Q: What does PBEsol+SOC give for the point defect Pd_Nb in fergusonite lanthanum orthoniobate (C2/c) (1 in 4)?
A: The net spin magnetic moment per cell is 0.965 μ_B, the maximum atom-resolved spin moment is 0.298 μ_B and the largest orbital moment magnitude on any atom is 0.012 μ_B.

Task: estimate the r²SCAN result for InSbSe3(100) surface (Pnma) (10.1 Å film).
Answer: calculated minimum vertical band gap 1.200 eV
Measurements on bulk InSbSe3 (Pnma) find a band gap of 0.92 eV (optical measurement).

Q: What does HSE06 give for Cd2Hg2MgTe5(010) surface (Imm2) (9.2 Å film)?
A: The surface formation energy is 0.20 J m-2.

Task: estimate the HSE12s+SOC result for CaGe2PdPt(100) surface (I-4m2) (4.3 Å film).
Answer: electron work function 3.97 eV

Task: estimate the r²SCAN result for Cu3ScY2(101) surface (P4/mmm) (15.9 Å film).
Answer: surface formation energy 1.55 J m-2

Q: What does SG4 give for the point defect Si_Ge (site 1 of 3) in AsCu4Ge3La2 (P4mm) (1 in 9) (remark: doubtful: it includes the strain energy of another functional's geometry)?
A: The substitution energy is -0.13 eV.

Task: estimate the optB88-vdW result for CrPd2Au (P4/mmm).
Answer: net spin moment 0.88 μ_B/atom

Q: What does r2SCAN+SOC give for the neutral point defect Va_In (4-fold site) in AuBaIn3 (I4mm) (25-atom cell)?
A: The N(E) within ~0.4 eV of EF is 0.426 states/eV per atom.

Task: estimate the HSE06 result for C54 TiGe2 (Fddd).
Answer: calculated band gap 0.00 eV
As measured, TiGe2 (Fddd) has a band gap of 0 eV (metallic, no gap).

Task: estimate the r²SCAN result for Re substituting for Pt (10-fold site) in Pt3Ge2 (Cmcm) (8.33% Re).
Answer: N(E) within ~0.4 eV of EF 0.402 states/eV per atom

Task: estimate the HSE06 result for a neutral Ag vacancy (site 1 of 2) in PdAg2 (Pnma) (36-atom cell).
Answer: N(E) within ~0.4 eV of EF 0.257 states/eV per atom

Q: What does AM05 give for AgCuIr3Ru5 (P3m1)?
A: The N(E) within ~0.4 eV of EF is 1.019 states/eV per atom, the spin polarisation in the vicinity of the Fermi level is 0.21 % and the maximum atom-resolved spin moment is 0.416 μ_B.